Lattice constant a: calculated and measured

Zr2Zn (I4/mmm). Calculations give 3.291 Å with r²SCAN, 3.02 Å with DFT-LDA, 3.288 Å with GGA-PBE and 3.255 Å with GGA-PBEsol. Experiment gives 3.3 Å (MoSi2 type).

glaserite-type K3NaCr2O8. Calculations give 5.823 Å with GGA-PBEsol, 5.95 Å with GGA-PBE and 5.822 Å with r²SCAN. In the lab it is 5.858 Å and 5.857 Å (diffraction).

CaAu4Cd2 (I4/mmm). Calculations give 7.152 Å with r²SCAN. Experiment gives 7.107 Å (single crystal, single-crystal X-ray diffraction).

CsGa3 (I-4m2). Calculations give 6.518 Å with GGA-PBE. In the lab it is 6.39 Å (Ga3Rb type).

Pb2CoTeO6 (R-3). Calculations give 5.696 Å with HSE. Experiment gives 5.678 Å (rhombohedral ordered double perovskite, 295 K, hexagonal setting, X-ray powder diffraction).

15R-SiC. Calculations give 3.078 Å with r²SCAN, 3.073 Å with HSE, 3.094 Å with GGA-PBE, 3.08 Å with GGA-PBEsol and 3.067 Å with DFT-LDA. Measurements give 3.073 Å (15R).

GdZrSb (I4/mmm). Calculations give 4.236 Å with GGA-PBEsol. Measurements give 4.261 Å (powder X-ray diffraction).

K2ReH9 (P-62m). Calculations give 9.508 Å with r²SCAN, 9.601 Å with GGA-PBE, 9.248 Å with DFT-LDA, 9.551 Å with HSE and 9.549 Å with PBE0. Measurements give 9.585 Å (powder, synchrotron X-ray diffraction), 9.599 Å (diffraction) and 9.61 Å (single crystal, X-ray diffraction).